DFT results

YScAlN3 (space group No. 156), ε_biax = -2% in the (0001) plane by GW (G₀W₀@PBE) → theoretical direct gap Eg,dir 2.180 eV
RuIrCuPt (space group P4mm) by PET-OMat-S (machine-learned potential) → heat of formation -0.03 eV per atom
c-boron nitride by PET-MAD-S 1.6 (machine-learned potential) → κl,avg (300 K) 859.7 W/(m K), average lattice thermal conductivity of the isotopically pure crystal at 300 K 1675 W/(m K); vs measured: thermal conductivity 760 W/(m K) (300 K)
ScTi2B6 (space group No. 166) by DFT-PBEsol → longitudinal sound speed in the polycrystalline material 11.59 km/s, isotropic aggregate VS 7.654 km/s, Debye temperature ΘD from the average sound velocity 1207 K
wurtzite beryllium telluride by DFT-PBEsol → Debye temperature ΘD from the average sound velocity 331.4 K
Hf2Ge (space group No. 140), ε_biax = -2.4% in the (001) plane by DFT-PBEsol → unit cell dimension a 6.398 Å, c 5.325 Å, mass per unit volume 13.09 g cm⁻³, nearest-neighbor distance averaged over all atoms 2.727 Å, smallest first-neighbour distance of germanium 2.663 Å, maximum first-shell bond length around germanium 2.760 Å; vs measured: unstrained Hf2Ge (CuAl2 type, I4/mcm): a = 6.58, c = 5.37 Å
B2NP (space group No. 115), uniaxial strain ∥ [001]: -0.5% by DFT-r2SCAN → unit cell dimension a 2.905 Å, c 4.115 Å, mass per unit volume 3.185 g cm⁻³, nearest-neighbor distance averaged over all atoms 1.736 Å, smallest first-neighbour distance of nitrogen 1.687 Å, maximum first-shell bond length around nitrogen 1.687 Å
ZrPtGe (space group No. 216), ε_biax = +2% in the (111) plane, all other strains zero by DFT-PBEsol → nearest-neighbor distance averaged over all atoms 2.663 Å, smallest first-neighbour distance of germanium 2.658 Å, maximum first-shell bond length around germanium 2.699 Å